DFT results

At the GGA-PBE level, hexagonal Fe2V3CGe3 [P63/mcm] shows a largest spin moment on one atom of 1.790 μB. At the HSE06+D3(BJ) level, HfZr2Se6 [P-31c] shows a computed smallest direct gap of 1.702 eV. According to GGA-PBEsol, Mn2HgS2Te [Imm2] (remark: not the ground state) has a density of 5.575 g/cm³, a mean distance to the nearest neighbour of 2.472 Å, a lattice constant a of 4.184 Å, a lattice constant b of 12.42 Å, a lattice constant c of 5.758 Å and a mean distance from the Mn site to its 4 nearest neighbours of 2.478 Å. According to r²SCAN+rVV10, monoclinic ordered HfSe0.5Te0.25S1.25 [Cm] has a formation energy of -1.7 eV per atom. At the r²SCAN-L level, orthorhombic Co6Mg3Al2Si [Immm] (at 3 GPa) shows a density of states within about 0.4 eV of the Fermi level of 0.487 states/eV per atom. According to HSE, tetragonal ordered Ba0.5Sr0.5Cl2 [P4/mmm] ((110) biaxial strain, ε = +0.8%) has a computed smallest direct gap of 6.472 eV, a hole mass (harmonic mean over directions) of 1.106 m_e, an energy relative to the unstrained cell of 0.963 meV/atom and a mean in-plane stress, positive in tension of 0.546 GPa. At the DFT-LDA level, O1-NiO2 [P-3m1] (+0.8% uniaxial strain along [1-100]) (remark: doubtful: it relaxed to a cell whose proportions differ from the given one's by over 8%) shows a computed smallest direct gap of 0.947 eV. According to r²SCAN+rVV10, tetragonal Sc5Pt4Sn [P4/mmm] (remark: doubtful: it includes the strain energy of another functional's geometry) has a formation energy of -1.2 eV per atom. According to mBEEF, tetragonal InSb [P42/mnm] has a volume of 37 Å³ per atom. Experimentally, InSb (F-43m) has a volume of 34.12 Å³/atom (diffraction). According to GAM, rhombohedral SbFeO3 [R3c] (remark: not the ground state; doubtful) has a largest spin moment on one atom of 3.990 μB. At the r²SCAN level, rhombohedral Si3Ru2C2N3 [R3m] (at 16 GPa) shows a density of states within about 0.2 eV of the Fermi level of 0.360 states/eV per atom. According to HSE, Zn2Hg2SSe3 [P3m1] has a computed smallest direct gap of 0.799 eV. At the rVV10 level, trigonal ordered Na0.5Li0.5VS2 [P-3m1] (lattice parameters set to NaLiTa2S4 values) (remark: doubtful: the gap is so narrow that the bands may be inverted) shows a hole mass (harmonic mean over directions) of 1.135 m_e. At the GGA-PBEsol level, tetragonal Ga2Mg5Bi [I4/mmm] ((001) biaxial strain, ε = +0.8%) shows a density of states within about 0.2 eV of the Fermi level of 0.413 states/eV per atom, an energy relative to the unstrained cell of 0.661 meV/atom and a mean in-plane stress, positive in tension of 0.583 GPa. At the SCAN+rVV10 level, cubic Sr2ScNbO6 [Fm-3m] shows a hole mass (harmonic mean over directions) of 1.290 m_e. According to BLYP, hexagonal CsBrF2 [P63/mmc] has a formation energy of -2.0 eV per atom.